compound  space group  case  theory  volume [Å³/atom]  experimental value
rhombohedral Fe4ZnGa3  R-3m, rhombohedral  -  DFT-PBEsol  11.7  -
rhombohedral Rb2GeSe2O8  R-3m, rhombohedral  -  DFT-HSE06  15.8  -
rhombohedral Y3Hg2Al7  R-3m, rhombohedral  -  DFT-PBEsol  19.8  -
Pb3SnZnTe5  R3m  -  DFT-PBEsol  30.6  -
Nb3Ru3Ge2Si  P31m  -  DFT-PBEsol  14.9  -
trigonal SrPbZn2O2S2  P3m1, trigonal  +1.2% axial strain in the [11-20] direction  r²SCAN+rVV10  19.2  -
C10H8N2S2  P21/c  at 0.5 GPa  r²SCAN+D3(BJ)  10.2  C10H8N2S2 (P21/c) at ambient pressure: volume 10.94 Å³/atom (153 K, diffraction)
tetragonal Mg5RhZn  P4/mmm, tetragonal  -  DFT-HSE06  19.8  -
tetragonal AgLi2PSe4  I-42m, tetragonal  -  DFT-HSE06  23.3  -
monoclinic LiY2RuO6  C2/m, monoclinic  under 5 GPa  DFT-r2SCAN  10.9  -
orthorhombic Zr3AlS  Cmcm, orthorhombic  -  DFT (LDA)  19.1  -
trigonal Sr3MgFe2O9  P-3m1, trigonal  -1.5% isotropic strain within the (0001) plane  DFT-r2SCAN  11.1  -